DFT results

formula & space group & case & expt. & functional & remark & result \\
\hline
O1 Se3 Zn4 & Cm, no. 8 & - & - & DFT (PBEsol) & - & volume 19.4 Å^3/atom \\
Bi2 Fe2 Li1 Na1 & P4mm, no. 99 & - & - & MS2 & - & near-Fermi-level density of states (DOS, window half-width ≈ 0.2 eV) 0.379 states/eV per atom; maximum spin magnetic moment on a single atom 2.156 μB \\
Ca4 Mn1 O6 & R-3c, no. 167 & - & - & PBE+U & - & volume 12.6 Å^3/atom \\
Al3 Ni1 Pt1 & P3m1, no. 156 & - & - & DFT (PBE) & - & near-Fermi-level density of states (DOS, window half-width ≈ 0.2 eV) 0.207 states/eV per atom \\
Ti7 V1 & P-6m2, no. 187 & - & - & GFN1-xTB (tight binding) & - & volume 17.4 Å^3/atom \\
Bi1 Li4 Nb2 O12 Ta1 & R3, no. 146 & uniaxially strained by -1.5% along [0001] & - & r2SCAN+D3(BJ) & - & computed smallest direct gap 2.694 eV \\
Pt1 S4 Sn1 & - & two-dimensional crystal, -1% equibiaxial in-plane strain & - & HSE06@PBE & - & ionization energy 6.68 eV \\
B2 C1 Ta3 & Amm2, no. 38 & - & - & r2SCAN meta-GGA & - & formation energy -0.40 eV/atom \\
CaVSnO5 & C2/c & - & - & PBE+U & - & net magnetic moment μ 0.12 μB per atom \\
In2 S1 Te2 & - & two-dimensional crystal & - & DFT (PBEsol) & - & E$_{vac}$ − E$_{F}$ 5.28 eV \\
Ba1 Mn1 Sb2 & I-4m2, no. 119 & at 8 GPa & Ba1 Mn1 Sb2 (I4/mmm): ordered moment = 3.95 μB (for Mn, at 4 K, by neutron diffraction, on a single crystal) & DFT (PBEsol) & - & maximum spin magnetic moment on a single atom 3.361 μB \\
Bi2 Mn1 Te4 & - & two-dimensional crystal, +3% equibiaxial in-plane strain & - & DFT (PBE) & - & net magnetic moment μ 0.71 μB per atom \\
Hg1 S2 Zn1 & Cm, no. 8 & - & - & r2SCAN meta-GGA & - & a 13.27 Å; lattice parameter b 3.964 Å; c 11.41 Å; mass density 6.070 g/cm³; ⟨d$_{NN}$⟩ 2.388 Å; conventional-cell β 115.4 ° \\
Hf1 Mo1 N2 & P-3m1, no. 164 & - & - & DFT-LDA & - & volume 10.5 Å^3/atom \\
GeSiO4 & P321 & - & - & rigid-ion Morse (force field) & - & volume 18.2 Å^3/atom \\
CoNiF4 & Cmmm & - & - & mBJ & - & maximum spin magnetic moment on a single atom 2.854 μB \\
Mo1 O6 W1 & P2$_{1}$/m, no. 11 & - & - & rVV10 & - & formation energy -2.17 eV/atom \\
YCrO3 & Pnma & -2% biaxial strain in the (100) plane & - & MACE-MPA-0+D3(BJ) (machine-learned potential) & not the ground state & ΔE vs. the undeformed cell 8.596 meV atom⁻¹; ⟨σ$_{∥}$⟩ (tension positive) -6.265 GPa \\
TiSSe & P3m1 & on the lattice of SnSSe & - & PBE+D3(BJ) & - & ⟨d$_{NN}$⟩ 2.558 Å; ⟨d$_{NN}$⟩ (Ti site, 6-fold coordination) 2.558 Å \\
Al10 Mo1 W1 & P312, no. 149 & under +3.38% shear between [11-20] and [1-100] & - & EAM (force field) & - & ΔE vs. the undeformed cell 1.380 meV atom⁻¹; shear stress σ$_{s}$ 0.781 GPa \\
N2 Nb1 Ti1 & P4/mmm, no. 123 & - & - & DFT-LDA & - & near-Fermi-level density of states (DOS, window half-width ≈ 0.2 eV) 0.457 states/eV per atom \\
VNbC2 & R-3m & - & - & DFT-LDA & - & volume 9.8 Å^3/atom \\
B3 aluminium phosphide & - & uniaxially strained by +3% along [001] & - & MACE-MPA-0+D3(BJ) (machine-learned potential) & - & volume 20.3 Å^3/atom \\
WSeS & P-6m2 & +2.4% biaxial strain in the (0001) plane & WSeS (alloy, P63/mmc): optical gap = 1.77 eV (1 layer, micro-photoluminescence peak) & r2SCAN meta-GGA & - & computed smallest direct gap 1.332 eV \\
YScNi2Ga10 & Pmmm & +1.5% shear strain between [100] and [001] & - & DFT-LDA & - & near-Fermi-level density of states (DOS, window half-width ≈ 0.4 eV) 0.359 states/eV per atom; ΔE vs. the undeformed cell 0.386 meV atom⁻¹; shear stress σ$_{s}$ 0.617 GPa \\
Al1 In1 O3 & R-3c, no. 167 & - & - & DFT (PBE) & - & K$_{0}$ 180 GPa \\
In2AlPAs2 & Cm & at 1.5 GPa & - & GLLB-SC & - & computed smallest direct gap 1.828 eV \\
Li2 O6 Sb1 Ta1 & R3, no. 146 & under +1.5% shear between [0001] and [11-20] & - & DFT-LDA & - & computed band gap 3.02 eV \\
Ga3 O6 Sc1 & Cm, no. 8 & +1% (001) biaxial strain & - & DFT (PBEsol) & - & ΔE vs. the undeformed cell 1.934 meV atom⁻¹; ⟨σ$_{∥}$⟩ (tension positive) 3.077 GPa \\
K4SnO4 & P-1 & -1% biaxial strain in the (001) plane & - & DFT (PBEsol) & - & ΔE vs. the undeformed cell 0.878 meV atom⁻¹; ⟨σ$_{∥}$⟩ (tension positive) -0.583 GPa \\
Al7 Ni1 & I4/mmm, no. 139 & +2.4% (001) biaxial strain & - & DFT (PBEsol) & - & a 4.015 Å; c 15.40 Å; mass density 3.312 g/cm³; ⟨d$_{NN}$⟩ 2.720 Å; min. Ni–1NN distance 2.680 Å; first-shell Ni bond distance (max.) 2.839 Å \\
PbS (lead(II) sulfide) & P6$_{3}$/mmc, no. 194 & - & PbS (Fm-3m): Debye temperature = 229 K (from elastic constants) & DFT (PBE) & - & Θ$_{D}$ (elastic) 209.1 K \\